hexagonal WN (P63/mmc)
functional: DFT (PBEsol)
DOS within ~0.2 eV of EF: 0.396 states/eV per atom
mean Fermi speed: 8.041 10⁵ m/s

tetragonal SrTiO3, -1.2% equibiaxial strain in (001)
functional: mBJ
electron band mass: 0.86 m0
experiment: unstrained SrTiO3 (I4/mcm): electron mass 1.5 m_e (single crystal, quantum oscillations)